DFT results

## monoclinic Al3Ta2 (C2/m), on the lattice of V2Al3
PBEsol results
electrical resistivity at 300 K: 24.3 μΩ·cm

## rhombohedral cadmium tin nitride (R-3m)
N12-SX results
theoretical minimum direct band gap: 1.101 eV

## cubic FeGeRuTi (F-43m), -1.5% uniaxial strain along [001]
r2SCAN results
lowest optical phonon frequency at Γ (imaginary shown as negative): 225.0 cm⁻¹

## SrTaIr2Al (I-4m2), on the lattice of SrHfIr2Al
r2SCAN results
electrical resistivity at 300 K: 48.5 μΩ·cm

## hexagonal AlGaPd (P-6m2)
PBEsol results
remark: doubtful: the cell is unstable against strain in DFT
elastic constant C11: 145.5 GPa
elastic constant C12: 171.8 GPa
elastic constant C13: 71.47 GPa
elastic constant C33: 181.6 GPa
elastic constant C44: -7.14 GPa

## trigonal In2NP (P3m1), at 1 GPa
PET-OMAD-S (machine-learned potential) results
remark: without LO-TO splitting
top zone-centre optical mode: 530 cm⁻¹

## rhombohedral hafnium ditelluride (R-3m)
HSE06+D3(BJ) results
V/N: 28.6 Å^3/atom

## Cu2ZnGeSe2STe (P1)
GAM results
density of states within about 0.4 eV of the Fermi energy: 0.146 states/eV per atom
mixing energy relative to Cu2ZnGeS3Te and Cu2ZnGeSe3Te in the Cm structure: 4.554 meV/atom

## TiAl2 (P63/mmc)
HSEsol+SOC results
theoretical band gap: 0.00 eV

## rhombohedral ordered Sc0.2Al0.4Ga0.4N (R3m)
SevenNet-l3i5 (machine-learned potential) results
V/N: 11.9 Å^3/atom

## orthorhombic O8PbSi2Sn (Cmmm)
r2SCAN results
bulk modulus B: 239 GPa

## tetragonal FePd2Rh (I-4m2), at 4 GPa
PBEsol results
magnetization M: 0.92 μB per atom

## triclinic Br2NbTe2 (P-1)
HSE06+D3(BJ) results
bulk modulus B: 33 GPa

## monoclinic Cd4Hg2S3Se2Te (C2), at 2 GPa
PBEsol results
lowest optical phonon frequency at Γ (imaginary shown as negative): 14.57 cm⁻¹

## monoclinic CSi3 (C2/m)
HSE06 results
density of states within about 0.2 eV of the Fermi energy: 0.125 states/eV per atom

## monoclinic ordered LiGaS1.5Se0.5 (C2), +4.5% shear strain between [001] and [010]
PBEsol results
remark: without LO-TO splitting
top zone-centre optical mode: 379 cm⁻¹

## tetragonal Hf3Zn (P4/mmm)
r2SCAN results
calculated density: 12.35 g/cc
average nearest-neighbor distance ⟨dNN⟩: 2.950 Å
unit-cell parameter a: 3.181 Å
unit-cell edge length c: 7.980 Å
average distance from the Zn site to its 12 nearest neighbors: 2.987 Å

## Cs2NaAlCl6 (Fm-3m)
HSE06+BSE results
lowest direct exciton binding energy: 0.862 eV
n(589 nm) with excitonic effects: 1.832

## tetragonal ordered Ti0.5Hf0.5O2 (I41/a), on the lattice of TiGeO4
PBEsol+SOC results
remark: without LO-TO splitting
top zone-centre optical mode: 852 cm⁻¹

## rhombohedral CuGe2InO6 (R3)
HISS results
V/N: 9.8 Å^3/atom

## trigonal AsGa4N2Sb (P3m1)
MACE-MPA-0 (machine-learned potential) results
lowest optical phonon frequency at Γ (imaginary shown as negative): 25.22 cm⁻¹

## tetragonal CuSiY (P4/nmm)
r2SCAN+rVV10 results
density of states within about 0.2 eV of the Fermi energy: 0.333 states/eV per atom

## rhombohedral bismuth telluride, at 1.5 GPa
rVV10 results
V/N: 34.8 Å^3/atom
measured: Bi2Te3 (R-3m) at ambient pressure: volume = 33.87 Å³/atom (diffraction)

## SrLaNaSSe2 (Cmcm), on the lattice of SrLaAgSSe2
r2SCAN results
lowest optical phonon frequency at Γ (imaginary shown as negative): 37.82 cm⁻¹

## trigonal Al2As3B (P3m1), at 4.5 GPa
MN12-SX results
theoretical minimum direct band gap: 1.406 eV

## cubic AuMgSb (F-43m), on the lattice of MgPtSb
r2SCAN results
density of states within about 0.2 eV of the Fermi energy: 0.120 states/eV per atom
Drude ħω_p (rms average over x, y and z): 2.173 eV
orientation-averaged ρλ product: 63.68 10⁻¹⁶ Ω m²

## Ni3In2Sn (P6/mmm)
HSE06 results
remark: without LO-TO splitting
top zone-centre optical mode: 255 cm⁻¹

## Nb2W3Mo4 (P-3m1), +1% biaxial strain in the (0001) plane
r2SCAN results
strain along the (0001) plane normal: -0.947 %

## orthorhombic AgNb5 (Cmmm)
HSE06 results
lowest optical phonon frequency at Γ (imaginary shown as negative): 97.32 cm⁻¹

## rhombohedral Ba2LaO6Ru (R-3), +1% uniaxial strain along [11-20]
r2SCAN results
remark: not the ground state
V/N: 15.7 Å^3/atom
measured: unstrained Ba2LaO6Ru (P-1): volume = 15.59 Å³/atom (diffraction)

## CB4Cl6O (R3m), at 4.5 GPa
rVV10 results
remark: without LO-TO splitting
top zone-centre optical mode: 2136 cm⁻¹

## rhombohedral Ga5Zn3 (R-3m)
MACE-MPA-0 (machine-learned potential) results
isotropic shear modulus μ (Hill approximation): 7.97 GPa
E_VRH: 22.74 GPa
elastic constant C11: 55.24 GPa
elastic constant C12: 45.00 GPa
elastic constant C13: 50.64 GPa
elastic constant C33: 69.23 GPa